DFT results

BaSrZrSnO6 (F-43m) (+2% biaxial strain in the (001) plane) was studied in rigid-ion Morse (force field), where its strain energy equals 11.70 meV per atom and its mean biaxial stress (tension positive) equals 6.310 GPa.

Within r²SCAN, willemite-II Si₃N₄ (I-43d) is found to have a ΔE_f of -1.18 eV/atom. Measurements on Si3N4 (β, P63) find a formation enthalpy of -1.226 eV/atom.

Nb2C (P-3m1) (-1% biaxial strain in the (0001) plane) was studied in MACE-MPA-0 (machine-learned potential), where its average volume per atom equals 13.9 Å^3/atom.

monoclinic AgAlTe₂ (Pm) was studied in PBEsol (remark: doubtful: the average over energy may be far from the value at the Fermi level itself, and can even change the other way), where its density of states within about 0.4 eV of the Fermi energy equals 0.466 states/eV per atom.

Within PBEsol, monoclinic Ti₄Nb₄Si₅Ge₃ (Pm) (-0.75% uniaxial strain along [100]) is found to have a density of states within about 0.4 eV of the Fermi energy of 0.550 states/eV per atom, a strain energy of 0.198 meV per atom and a uniaxial stress (+ tensile, − compressive) of -0.624 GPa.

Within r2SCAN+D3(BJ), In8Te4Se3S (P3m1) is found to have a CBM effective mass of 0.11 m₀.

monoclinic SnGeSiN₄ (Pm) (-1% biaxial strain in the (001) plane) was studied in PBE, where its maximum first-shell Sn–neighbour separation r_max equals 2.102 Å and its (001) out-of-plane strain equals 0.810 %.

ScGaGeSiO7 (P1) (-2% biaxial strain in the (001) plane) was studied in PBEsol, where its static dielectric constant equals 11.6.

tetragonal TlCuTiN₂ (P-4m2) was studied in LDA, where its ΔE_f equals -0.45 eV/atom.

Within PBE, ZrTaSi4 (Amm2) is found to have a theoretical electronic band gap of 0.00 eV.

Within PBEsol, tetragonal ScGaAlN₃ (I4mm) (-2% biaxial strain in the (001) plane) is found to have a lattice parameter a of 2.987 Å, a unit-cell parameter c of 12.85 Å, a mass per unit volume of 5.320 g/cm^3, an avg. NN distance r_NN of 2.046 Å, a minimum first-shell coordination distance d_min of Sc of 2.115 Å and a maximum first-shell Sc–neighbour separation r_max of 2.225 Å.

Ba2SbNbO6 (Pmm2) was studied in rev-vdW-DF2, where its mass per unit volume equals 6.404 g/cm^3, its avg. NN distance r_NN equals 2.209 Å, its lattice parameter a equals 4.225 Å, its cell length b equals 8.463 Å, its unit-cell parameter c equals 4.245 Å and its avg. NN distance at the Ba site (6 neighbors) equals 2.960 Å.

monoclinic ordered Ta₀.₂₅Nb₀.₇₅Se₂ (P2/m) (+1.5% uniaxial strain along [100]) was studied in r²SCAN, where its density of states within about 0.4 eV of the Fermi energy equals 0.602 states/eV per atom, its strain energy equals 1.041 meV per atom and its uniaxial stress (+ tensile, − compressive) equals 0.907 GPa.

Within GLLB-SC, tetragonal ordered Ge₀.₅Si₀.₅S₂ (I-4) is found to have a CBM effective mass of 0.83 m₀.

Within rSCAN, fluorite MgF2 (Fm-3m) is found to have a theoretical smallest direct gap of 8.077 eV. When MgF2 (P42/mnm) is measured, the band gap is 12.4 eV (reflectance).

orthorhombic ordered Ge₀.₅Si₀.₅O₂ (Cmmm) (+2% biaxial strain in the (001) plane) was studied in GW (G0W0 from PBE), where its theoretical electronic band gap equals 5.24 eV.